DFT results

With HSE06@PBE, we obtain for cadmium telluride (space group Cmc21) a theoretical bandgap of 1.47 eV. In the lab, CdTe (zinc blende, F-43m) shows a band gap of 1.5 eV.
With DFT (PBE), we obtain for VNb (space group Pm-3m) (remark: without LO-TO splitting) a maximum zone-center phonon frequency (no LO-TO splitting) of 238 1/cm.
With MACE-MPA-0 (machine-learned potential), we obtain for AlCuCoNb (space group P4mm) an average volume per atom of 13.4 Å³/atom.
Calculations on gold (space group Fm-3m) with PET-OMAD-S (machine-learned potential) yield a shear modulus (VRH average) of 17.57 GPa, a Hill-averaged Young's modulus of 50.86 GPa, a c11 of 176.6 GPa, a c12 of 152.9 GPa, a c44 of 22.94 GPa and a frequency of the highest optical mode at Γ in the computed cell of 145.1 1/cm. Experiment gives Au (Fm-3m) a shear modulus of 29 GPa, a Young's modulus of 77 GPa (298 K, commercial purity), a C11 of 190 GPa, a C12 of 157 GPa (single crystal, 298 K, adiabatic) and a C44 of 42 GPa (cubic, single crystal, 296.5 K).
With DFT (PBE), we obtain for HfMoN (space group P3m1) a mean density of states in a window of roughly ±0.2 eV centred on EF of 0.307 states/eV per atom and a mean magnitude of the group velocity on the Fermi surface of 5.769 10⁵ m/s.
Calculations on Ga3Nb (space group I4/mmm) (biaxially strained by -0.75% in the (001) plane) with PET-OMat-S (machine-learned potential) yield an average volume per atom of 15.9 Å³/atom. In the lab, unstrained Ga3Nb (I4/mmm) shows a volume of 15.65 Å³/atom (293 K, diffraction).
Calculations on InAlP2 (space group P-4m2) with B3PW91 yield a theoretical bandgap of 2.78 eV. Experimentally, Al0.5In0.5P (alloy, F-43m) has a smallest direct gap of 2.69 eV (film, 5 K).
Calculations on Cd3BeTe4 (space group P-43m) with DFT (PBEsol) yield an average volume per atom of 30.8 Å³/atom.
With DFT (PBEsol), we obtain for Al2GaAs2Sb (space group I-4m2) an average volume per atom of 24.9 Å³/atom.
Calculations on Zn2SrSb2 (space group P-3m1) (at the lattice parameters of CaZn2Sb2) with PBE+D3(BJ) (remark: doubtful) yield a mean density of states in a window of roughly ±0.2 eV centred on EF of 0.048 states/eV per atom.
Calculations on zinc-blende gallium antimonide (space group F-43m) (uniaxial strain ε = +2.25% along [111]) with r2SCAN meta-GGA yield an elastic strain energy of 4.267 meV/atom and an applied uniaxial stress (σ > 0 for tension) of 2.226 GPa.
With DFT (PBEsol), we obtain for Nb2TiC3 (space group Immm) an a-axis length of 3.114 Å, a b-axis length of 4.400 Å, a lattice constant c of 9.334 Å, a ρ of 7.004 g/cm^3 and a ⟨dNN⟩ of 2.184 Å.
Calculations on RuVSi (space group F-43m) with r2SCAN meta-GGA yield an enthalpy of formation of -0.31 eV/atom.
With PET-OMat-S (machine-learned potential), we obtain for WNbGeSi3 (space group P4mm) a bulk modulus K of 177 GPa.
Calculations on tetragonal PbTiO3 (space group P4mm) with PET-OMAD-S (machine-learned potential) yield a bulk modulus K of 76 GPa. As measured, it has a bulk modulus of 81.56 GPa.
Calculations on zinc-blende BP (space group F-43m) (+1.2% uniaxial strain along [111]) with PBE0 yield a theoretical min. direct gap of 4.878 eV. When BP (F-43m) is measured, the smallest direct gap is 4.25 eV (film, photo- and electroreflectance).
With DFT (PBEsol), we obtain for MgGeO2 (space group R-3m) (remark: without LO-TO splitting) a maximum zone-center phonon frequency (no LO-TO splitting) of 485 1/cm.
With DFT (PBEsol), we obtain for lanthanum fluoride sulfide (space group P4/nmm) ((001) biaxial strain, ε∥ = +3%, ε⊥ = 0) a theoretical min. direct gap of 1.473 eV. When unstrained LaSF (P4/nmm) is measured, the band gap is 2.71 eV (powder, diffuse reflectance).
Calculations on Al3Co (space group P4/mmm) with DFT (PBE) yield a lowest q = 0 optical phonon frequency ν_opt (minus sign if imaginary) of 92.96 1/cm.
With DFT-LDA, we obtain for B2 AlIr (space group Pm-3m) (remark: doubtful) a mean density of states in a window of roughly ±0.4 eV centred on EF of 0.257 states/eV per atom.
Calculations on B2 ScRu (space group Pm-3m) with DFT (PBEsol) yield an a-axis length of 3.167 Å, a ρ of 7.635 g/cm^3, a ⟨dNN⟩ of 2.743 Å, a smallest first-neighbour distance of scandium of 2.743 Å and a distance from Sc to its farthest first-shell neighbor of 2.743 Å. Measurements on it find a = 3.203 Å (experimental lattice constant quoted from earlier work) and a density of 7.4 g/cm³ (B2).
With r2SCAN meta-GGA, we obtain for InB3N4 (space group P-43m) (+0.75% biaxial strain in the (001) plane) a theoretical min. direct gap of 3.716 eV.
Calculations on GaRhRuNb (space group P4mm) with r2SCAN meta-GGA yield a (ρλ)_ab of 10.35 10⁻¹⁶ Ω m² and a ρλ along the c-axis of 12.80 10⁻¹⁶ Ω m².
Calculations on griceite (lithium fluoride) (biaxially strained by -0.5% in the (111) plane) with DFT (PBEsol) yield a theoretical bandgap of 9.14 eV. Measurements on unstrained LiF (Fm-3m) find a band gap of 14.2 eV (bulk).
Calculations on H-phase AlTi2N (under 10 GPa) with DFT (PBE) yield a mean density of states in a window of roughly ±0.2 eV centred on EF of 0.449 states/eV per atom.
With PET-MAD-S 1.6+D3(BJ) (machine-learned potential), we obtain for alpha-magnesium antimonide (remark: without LO-TO splitting) a maximum zone-center phonon frequency (no LO-TO splitting) of 256 1/cm.
With DFT (PBE), we obtain for fcc copper an average volume per atom of 11.9 Å³/atom. In the lab, Cu (Fm-3m) shows a volume of 11.81 Å³/atom (diffraction).
With HSE06 hybrid DFT, we obtain for half-Heusler NiScSb (space group F-43m) (under 2.5 GPa) a theoretical min. direct gap of 1.663 eV.
Calculations on ordered Mg0.75Zn0.25O (space group Pm-3m) ((001) biaxial strain, ε∥ = -3%, ε⊥ = 0) with PBEsol+D3(BJ) yield an elastic strain energy of 23.44 meV/atom and an average in-plane normal stress (+ tensile, − compressive) of -14.81 GPa.
Calculations on SrCa3S4 (space group Pm-3m) with DFT (PBEsol) yield an orientation-averaged phonon thermal conductivity at room temperature of 12.54 W m⁻¹ K⁻¹ and a mean κ_lat of the monoisotopic crystal at room temperature of 12.88 W m⁻¹ K⁻¹.
With DFT-LDA, we obtain for Ga3Li (space group Pm-3m) an average volume per atom of 15.2 Å³/atom.
Calculations on MoWC (space group R3m) with DFT (PBEsol) yield an a-axis length of 2.957 Å, a lattice constant c of 14.48 Å, a ρ of 13.25 g/cm^3 and a ⟨dNN⟩ of 2.108 Å.